Task: estimate the LDA result for NiFeSb (space group F-43m) (remark: not the ground state).
Answer: enthalpy of formation 0.12 eV atom⁻¹

Task: estimate the revPBE result for L10 NiFe (space group P4/mmm, tetragonal).
Answer: enthalpy of formation -0.08 eV atom⁻¹

Q: What does PET-OMat-S (machine-learned potential) give for CsInCl3 (space group P63/mmc, hexagonal)?
A: The enthalpy of formation is -1.49 eV atom⁻¹.

Task: estimate the SevenNet-l3i5 (machine-learned potential) result for PbMgSeTe (space group R3m).
Answer: enthalpy of formation -0.72 eV atom⁻¹

Task: estimate the LDA result for ordered PbTe0.5S0.5 (space group Cm, monoclinic).
Answer: enthalpy of formation -0.45 eV atom⁻¹

Task: estimate the PBEsol result for HfSnO4 (space group P-4m2).
Answer: enthalpy of formation -2.64 eV atom⁻¹

Task: estimate the PBE result for NdFe4B4 (space group P42/n, tetragonal).
Answer: enthalpy of formation -0.44 eV atom⁻¹

Task: estimate the MACE-MPA-0 (machine-learned potential) result for Co6Al2C (space group P4/mmm).
Answer: enthalpy of formation -0.23 eV atom⁻¹

Q: What does PBE+U give for K2V5O13 (space group I4mm, tetragonal)?
A: The enthalpy of formation is -2.39 eV atom⁻¹.

Q: What does PET-MAD-S 1.6 (machine-learned potential) give for Li2BiPF12 (space group P-1, triclinic)?
A: The enthalpy of formation is -2.66 eV atom⁻¹.

Task: estimate the SevenNet-0 (machine-learned potential) result for ordered CdS0.5Se0.5 (space group P4/mmm, tetragonal) (remark: doubtful: it includes the strain energy of another functional's geometry).
Answer: enthalpy of formation -0.48 eV atom⁻¹

Task: estimate the PBE result for ordered Hf0.5Zr0.5O2 (space group P-4m2, tetragonal).
Answer: enthalpy of formation -3.45 eV atom⁻¹

Task: estimate the PBEsol result for ordered Hf0.25Zr0.75S2 (space group Cmmm, orthorhombic).
Answer: enthalpy of formation -1.34 eV atom⁻¹

Q: What does PBEsol give for Zr3CN2 (space group C2/m, monoclinic)?
A: The enthalpy of formation is -1.66 eV atom⁻¹.

Q: What does LDA give for WVN2 (space group P4/mmm) (remark: doubtful: it includes the strain energy of another functional's geometry)?
A: The enthalpy of formation is -0.78 eV atom⁻¹.

Task: estimate the PW91 result for La2HgGeO6 (space group P4/mmm, tetragonal) (remark: doubtful: it includes the strain energy of another functional's geometry).
Answer: enthalpy of formation -1.96 eV atom⁻¹

Q: What does PBE give for SnCaHf2O6 (space group Amm2, orthorhombic)?
A: The enthalpy of formation is -2.84 eV atom⁻¹.

Q: What does PBE give for HfSiO4 (hafnium orthosilicate) (space group P-3m1, trigonal)?
A: The enthalpy of formation is -2.80 eV atom⁻¹.
Measurements on HfSiO4 (I41/amd) find a formation enthalpy of -2050 kJ/mol (powder, 298 K, drop solution calorimetry).

Task: estimate the PET-OMAD-S (machine-learned potential) result for LuPtBi (space group P-43m).
Answer: enthalpy of formation -0.76 eV atom⁻¹

Task: estimate the optB88-vdW result for MoNb2N3 (space group P-62m, hexagonal) (remark: doubtful: it includes the strain energy of another functional's geometry).
Answer: enthalpy of formation -1.06 eV atom⁻¹

Task: estimate the WC result for HgAsSe2 (space group R-3m, rhombohedral).
Answer: enthalpy of formation -0.12 eV atom⁻¹

Q: What does MS2 give for ordered InGa0.5Al0.5S3 (space group R3, rhombohedral) (remark: doubtful: it includes the strain energy of another functional's geometry)?
A: The enthalpy of formation is -0.76 eV atom⁻¹.

Q: What does PBE give for Tm6Ni7Ga16 (space group Fm-3m)?
A: The enthalpy of formation is -0.51 eV atom⁻¹.

Q: What does LDA give for NaAgSe (space group P4/nmm, tetragonal)?
A: The enthalpy of formation is -0.61 eV atom⁻¹.

Q: What does r2SCAN give for ZrNbAu2 (space group Amm2)?
A: The enthalpy of formation is -0.25 eV atom⁻¹.

Q: What does MACE-MPA-0 (machine-learned potential) give for K3SbTe4 (space group I-43m, cubic)?
A: The enthalpy of formation is -0.69 eV atom⁻¹.

Task: estimate the PBE result for ZrTaC2 (space group Pmm2, orthorhombic).
Answer: enthalpy of formation -0.19 eV atom⁻¹

Q: What does PBEsol give for LaTiGa4 (space group P6/mmm)?
A: The enthalpy of formation is -0.49 eV atom⁻¹.

Q: What does PET-OMAD-S (machine-learned potential) give for HgCd4S4Se (space group I-4m2)?
A: The enthalpy of formation is -0.53 eV atom⁻¹.

Q: What does PBE+U give for Cs2MnO3 (space group Cmce)?
A: The enthalpy of formation is -1.78 eV atom⁻¹.

Q: What does PET-OMAD-S (machine-learned potential) give for NbTiGe2 (space group Cmmm)?
A: The enthalpy of formation is -0.42 eV atom⁻¹.

Q: What does PBEsol give for KInClBr (space group P4mm)?
A: The enthalpy of formation is -1.29 eV atom⁻¹.